Calculated properties

| crystal | space group | case | theory | remark | volume [Å³ per atom] | experiment |
|---|---|---|---|---|---|---|
| Cu5Sn | No. 65 | at a pressure of 12 GPa | r2SCAN | - | 12.3 | - |
| ordered Mg0.5Hg0.5S | No. 8 | +2% isotropic strain within the (001) plane | r2SCAN | - | 24.5 | - |
| K2TcFCl5 | No. 107 | - | r2SCAN | - | 24.7 | - |
| C6H8B2Te4 | No. 2 | - | HSE06+D3 | - | 17.6 | - |
| NbI5 | No. 2 | at a pressure of 2 GPa | r²SCAN+D3(BJ) | - | 35.0 | NbI5 (P-1) at ambient pressure: volume 37.95 Å³/atom (diffraction) |
| ScCoTiSi2 | No. 12 | +2% isotropic strain within the (100) plane | PBEsol | - | 14.9 | - |
| C14H14I6Sn | No. 9 | - | HSE06 | - | 19.2 | volume 16.88 Å³/atom (300 K, diffraction) |
| Ta2Cd | No. 139 | - | HSE06 | - | 19.0 | - |
| HfAlNbN3 | P-3m1 | P-3m1 order with 33% unlike pairs | PBEsol | - | 10.2 | - |
| Zr2Si | No. 140 | under uniaxial strain of -1.2% in the [110] direction | PBEsol | - | 18.7 | unstrained Zr2Si (I4/mcm): volume 19.29 Å³/atom (diffraction) |
| Ba2PtCu | No. 160 | - | LDA | - | 33.3 | - |
| GeTa2Se4 | C2/m | - | r2SCAN | - | 21.6 | - |
| COTe | No. 160 | - | r²SCAN+D3(BJ) | - | 27.5 | - |
| Ba4Zr3O10 | No. 139 | - | PBEsol | - | 15.4 | - |
| LiVPtZn | F-43m | - | PET-OMat-S (machine-learned potential) | - | 13.6 | - |
| SrLi2Pd | No. 63 | - | MACE-MPA-0 (machine-learned potential) | - | 24.2 | - |
| Mg3Sn5 | Pmmm | - | PBEsol | doubtful: it relaxed to a cell whose proportions differ from the given one's by over 8% | 24.1 | - |
| SrAg3 | No. 166 | - | HSE06 | - | 25.9 | - |
| Zn6CAs2 | No. 162 | at a pressure of 10 GPa | PBEsol | - | 14.8 | - |
| Zn2In2GaGe | No. 2 | P-1 atomic arrangement with 33% mixed pairs | PBEsol | - | 19.5 | - |
| MgZnO2 | C2/m | -3% biaxial strain in the (001) plane | PBEsol | - | 9.2 | - |
| Ba8Sn3GeP8 | P1 | - | PET-OMat-S (machine-learned potential) | - | 32.2 | - |
| Ag2Cu2Zn | No. 166 | - | PBEsol | - | 14.1 | - |
| antifluorite Be2C | - | - | r2SCAN | - | 6.7 | volume 6.77 Å³/atom (diffraction) |